Calculated properties

## Sn₂HgAg₅ (Pm, monoclinic)
PET-OMat-S (machine-learned potential) results
bulk modulus B0: 63 GPa

## ZnGe2SiTe2 (R3m)
PBE+D3(BJ) results
formation energy from the elements: 0.05 eV per atom

## SnSi₃ (100) surface (P2/m, monoclinic), 5.7 Å film, hydrogen-capped
SCAN results
IP: 4.99 eV

## GeCrTe₃ (R3̄, rhombohedral), two-dimensional (2D) nanosheet, 2 layers
PBEsol results
IP: 4.90 eV

## hexagonal close-packed palladium (0001) surface, 6.8 Å film
optB86b-vdW results
E_vac − EF: 5.57 eV
measured: Pd (Fm-3m): work function 5.12 eV (given as minus the chemical potential of the bulk metal)

## YBe₂N₂Br (112̄0) surface (P6̄m2, hexagonal), 9.4 Å film
r²SCAN results
remark: doubtful: the cells may differ in a second way, such as a distortion that only some of them made, so their differences needn't come from the stated change
IP: 3.82 eV

## Pt₄SSe₇ (Pm, monoclinic)
rev-vdW-DF2 results
formation energy from the elements: -0.39 eV per atom

## AlScN₂ (P4/mmm, tetragonal), neutral N interstitial, 32-atom cell
PBE results
net spin magnetisation per cell: 0.921 Bohr magnetons
largest on-site spin moment: 0.179 Bohr magnetons

## A15 GaMo₃, Al incorporated on the Ga sublattice, 1 in 8
r²SCAN results
a-axis lattice constant: 4.946 Å
average nearest-neighbor distance at the 12-coordinate dopant site: 2.763 Å
volume change per atom: 0.036 %

## WP (tungsten phosphide) (I4₁md, tetragonal), (110) slab, 5.7 Å film
PBE results
surface energy σ: 1.95 J m⁻²

## NbHfC₂ (110) surface (P4/mmm, tetragonal), 6.9 Å film
SevenNet-0 (machine-learned potential) results
surface energy σ: 1.75 J m⁻²

## Li2Mg3As2Se (P4/mmm), I substituting for Se, 1 in 4
PBEsol results
a-axis lattice constant: 3.927 Å
cell parameter along the c axis: 9.742 Å
average nearest-neighbor distance at the 6-coordinate dopant site: 2.880 Å
volume change per atom: 1.865 %

## In₂SeS (R3m, rhombohedral), two-dimensional (2D) nanosheet, 1 layer
r²SCAN results
remark: doubtful
IP: 6.41 eV

## Ga2AlP2As (P3m1)
LDA results
static k value: 12.4

## HgZnS2 (P3m1), (11-20) surface, 7.9 Å film
PBEsol results
mean NN distance: 2.330 Å
extent of the slab's atomic coordinates along the surface normal: 6.599 Å
separation of the closest pair of atoms: 2.248 Å

## PdPtGe₂ (010) surface (Pmc2₁, orthorhombic), 12.3 Å film
PBEsol results
surface energy σ: 1.87 J m⁻²

## dhcp aluminum (0001) surface (P6₃/mmc, hexagonal), 11.8 Å film
PBE results
remark: doubtful
D(E) averaged from about 0.2 eV below to about 0.2 eV above EF: 0.487 states/eV per atom

## Pt₂Co₅Fe₇ (Cmmm, orthorhombic)
PBEsol results
magnetic moment per atom: 2.10 μB/atom

## BiIn₂Ag₃O₆ (010) surface (C2/m, monoclinic), 5.1 Å film
PBEsol+D3(BJ) results
remark: doubtful: it includes the strain energy of another functional's geometry
surface energy σ: 1.30 J m⁻²

## TaTiGe₂ (Amm2, orthorhombic)
PBEsol results
formation energy from the elements: -0.36 eV per atom

## HfTiSi4 (Amm2)
PET-OMat-S (machine-learned potential) results
remark: without LO-TO splitting
highest phonon wavenumber at q = 0 (without LO–TO splitting): 433 1/cm

## C49 titanium disilicide (001) surface (Cmcm, orthorhombic), 3.6 Å film
PBEsol results
E_vac − EF: 4.34 eV
measured: TiSi2 (Fddd): work function 3.95 eV

## Zr3CN (R3c), O substituting for C, 1 in 6
SevenNet-l3i5 (machine-learned potential) results
ΔE_sub: -3.08 eV

## hexagonal close-packed yttrium (112̄0) surface, 3.6 Å film
PBEsol results
D(E) averaged from about 0.2 eV below to about 0.2 eV above EF: 3.298 states/eV per atom

## NiHI (112̄0) surface (P6₃/mmc, hexagonal), 11.1 Å film
PBEsol results
E_vac − EF: 5.23 eV

## BiNaO₂ (C2/c, monoclinic)
PBE results
mean atomic volume: 16.1 Å³/atom
measured: volume 15.60 Å³/atom (diffraction)

## Pb2CdS2Se (P-3m1), (10-10) surface, 3.6 Å film
LDA results
IP: 4.57 eV

## Zr2N (P42/mnm)
rev-vdW-DF2 results
calculated Eg: 0.00 eV

## BaSrRuSnO6 (I-4)
r²SCAN results
magnetic moment per atom: 0.20 μB/atom

## B₂AlN₃ (P3m1, trigonal)
PBEsol results
a-axis lattice constant: 2.738 Å
cell parameter along the c axis: 13.63 Å

## PtRbCsCl₆ (F4̄3m, cubic)
PBE results
mean atomic volume: 31.0 Å³/atom

## cubic aluminum arsenide (110) surface, 18.2 Å film
PW91 results
IP: 5.36 eV
measured: AlAs (F-43m): ionisation energy 6 eV